First-principles data

GaAl3BP5 (space group Cm, monoclinic), uniaxial strain ε = -2% along [001] by GFN1-xTB (tight binding) → cell volume per atom 19.5 Å³/atom
ZnBa2O3 (space group Immm, orthorhombic) by HSE → cell volume per atom 17.5 Å³/atom; vs lab value: ZnBa2O3 (C2/c): volume 17.36 Å³/atom (diffraction)
FeTi3Te6 (space group R-3, rhombohedral) by PET-OMat-S (machine-learned potential) → cell volume per atom 24.4 Å³/atom
CoScNa2O4 (space group P2/m, monoclinic) by HSE → cell volume per atom 10.5 Å³/atom
SnSiO4 (space group F-43m, cubic) by rigid-ion Morse (force field) → cell volume per atom 22.5 Å³/atom
Ni4YMg (space group F-43m, cubic), uniaxial strain ε = +1% along [110] by GGA-PBEsol → cell volume per atom 13.8 Å³/atom
InSr (space group R-3m, rhombohedral), starting from the R-3m structure by r²SCAN+D3(BJ)-ATM → cell volume per atom 35.8 Å³/atom
LiPd2Mn (space group Fm-3m, cubic) by MACE-MPA-0 (machine-learned potential) → cell volume per atom 14.4 Å³/atom